Calculated properties

In5SnSe6 (space group Cm), far pair; HSE06 hybrid DFT (remark: doubtful: it includes the strain energy of another functional's geometry); pairwise interaction energy ΔE_int (positive = repulsive) 0.712 eV
Se10 Sn4 Ti1, nanosheet; DFT-LDA; calculated E_LUMO − E_HOMO 0.024 eV
Ag2 In5 Sr1, (010)-oriented film, roughly 12 angstroms thick, using the ordered phase's crystallographic axes, outermost indium atoms replaced by thallium; HSE06 hybrid DFT (remark: doubtful); electronic density of states near the Fermi level (within about 0.2 eV) 0.384 states/eV per atom
Cd3 S3 Te1 Zn1 (space group Cm); PET-MAD-S 1.6 (machine-learned potential); enthalpy of formation -0.74 eV per atom
Ag2 S6 Se1 V3 (space group P31m); DFT (PBEsol); electronic density of states near the Fermi level (within about 0.4 eV) 0.461 states/eV per atom
Cd8S3Se5 (space group P3m1); HSE06 hybrid DFT; calculated widest gap in the density of states around EF 1.641 eV; calculated E_LUMO − E_HOMO 1.641 eV
SrNiCuGa (space group R3m), Ba substituting for Sr, 1 in 8; r2SCAN+rVV10; electronic density of states near the Fermi level (within about 0.4 eV) 0.511 states/eV per atom
Ge3 Sn1 (space group I4̄2d), neutral tin vacancy, germanium-rich, 32 atoms/cell; DFT-LDA (remark: doubtful: it includes the strain energy of another functional's geometry); defect formation enthalpy ΔHf 3.16 eV
Cu1 Pt2 (space group P3m1), neutral platinum-on-copper antisite (next to 3 Cu and 9 Pt), 36-atom supercell; r2SCAN meta-GGA; mean radial displacement of the defect's first coordination shell (positive outward) 0.028 Å; largest host-atom relaxation distance 0.034 Å
InGaSTe (space group P-6m2), P substituting for Te, 1 in 8; r2SCAN+rVV10 (remark: doubtful); total magnetic moment per cell 0.000 μ_B; largest atomic spin magnetic moment 0.000 μ_B
B4 Ta1 V1 (space group P6/mmm), (112̄0)-oriented surface, t_film = 6.1 Å; DFT (PBEsol); calculated E_gap 0.00 eV
Ca2 Rh3 Zn1 (space group R3̄m); PBEsol+DMFT; largest local d moment surviving at long times in the paramagnet 0.111 μ_B; maximum short-time (τ = 0) d-shell moment 1.087 μ_B
Fe3 Mn3 Ni2 Pt2 (space group P4mm), iron-site aluminum (next to 8 Fe and 4 Mn), doped with 16.7% aluminum; DFT (PBEsol); electronic density of states near the Fermi level (within about 0.4 eV) 0.931 states/eV per atom; DOS spin polarization near EF -6.25 %; total magnetic moment per cell 34.84 μ_B; largest atomic spin magnetic moment 3.417 μ_B
As1 In3 S1 Se2 (space group Pmn2₁), (100)-oriented surface, t_film = 4.1 Å; HISS (remark: doubtful: it includes the strain energy of another functional's geometry); specific surface energy 0.35 J m-2
Ta3VMn4Co8 (space group Pm-3m); PBEsol+DMFT; largest local d moment surviving at long times in the paramagnet 3.504 μ_B; maximum short-time (τ = 0) d-shell moment 3.671 μ_B
tricopper germanide (space group I4/mmm), (100)-oriented surface, t_film = 14.7 Å; mBEEF; calculated E_gap 0.00 eV
Zr2FePd9 (space group P4/mmm), neutral C interstitial, 24-atom cell; r2SCAN meta-GGA (remark: doubtful: the result may have an error that comes from the set-up or the analysis); largest atomic spin magnetic moment 3.144 μ_B
Pb4SnSeTe4 (space group R-3m), (11-20) surface, 9.0 Å film; r2SCAN meta-GGA; specific surface energy 0.26 J m-2
Ni1 Rh8 (space group I4/mmm), (001)-oriented surface, t_film = 7.5 Å; HISS; vacuum work function 5.36 eV
Ag2 La1 Mg1 (space group P6₃/mmc); mBEEF; electronic density of states near the Fermi level (within about 0.4 eV) 0.703 states/eV per atom
Ga1 Ir1 V1, (101̄0)-oriented film, roughly 12 angstroms thick, using the ordered phase's crystallographic axes, outermost gallium atoms replaced by indium; r2SCAN meta-GGA; calculated E_gap 0.00 eV
lead ferrotantalate (space group I4/m); LDA+U+SOC (remark: not the ground state); largest atomic spin magnetic moment 4.267 μ_B; largest absolute orbital contribution to an atom's magnetic moment 0.018 μ_B; vs measured: Pb2FeTaO6 (alloy, R3m): ordered moment = 3.08 μB (for Fe, 10 K, neutron powder diffraction)
Co6 Ir1 Ni5 (space group Immm), (001)-oriented surface, t_film = 5.2 Å; r2SCAN meta-GGA; specific surface energy 2.48 J m-2
iron diindium tetraselenide (space group I4̄2m), (101)-oriented surface, t_film = 15.4 Å; r2SCAN+rVV10; EA 5.10 eV
Re2 S3 Te1 (space group P1̄), sulfur-site chlorine (site 2 of 3), substituted fraction x = 1/18; r2SCAN+D3(BJ); total magnetic moment per cell 1 μ_B; largest atomic spin magnetic moment 0.548 μ_B
Au3 Ba4, (101̄1)-oriented film, about 9 Å thick, with calcium in place of the outermost barium; DFT (PBEsol); nearest-neighbor distance averaged over all atoms 3.107 Å; distance between the outermost atomic planes 8.061 Å; nearest-neighbour distance from a substitution site to the rest of the slab 2.969 Å
CdI2-type hafnium(IV) telluride, nanosheet, 2 monolayers; rev-vdW-DF2; electronic density of states near the Fermi level (within about 0.2 eV) 0.268 states/eV per atom
Co1 Mg1 Ru1 Si1 (space group F4̄3m), neutral cobalt-on-ruthenium antisite, relative to the pure elements, supercell of 32 atoms; PET-OMat-S (machine-learned potential); defect formation enthalpy ΔHf 0.00 eV
Fe1 P1 Ta4 (space group P4/mcc), neutral phosphorus-on-iron antisite, 24-atom supercell; r2SCAN meta-GGA; mean radial displacement of the defect's first coordination shell (positive outward) 0.025 Å; largest host-atom relaxation distance 0.036 Å
Al2 Ga2 Mg1 O8 Zn1 (space group Imm2), neutral hydrogen in an interstitial position, 28-atom supercell; DFT-LDA; total magnetic moment per cell 1 μ_B; largest atomic spin magnetic moment 0.283 μ_B
monoclinic wolframite-type CuWO4 (space group P2/c), (010) surface, 11.0 Å film; HSE06 hybrid DFT (remark: not the ground state); VBM depth below vacuum 9.14 eV
Hg1 Na1 Pb1 Sb1 (space group F4̄3m), antimony-site bismuth, substituted fraction x = 1/8; r2SCAN meta-GGA; substitution energy -0.01 eV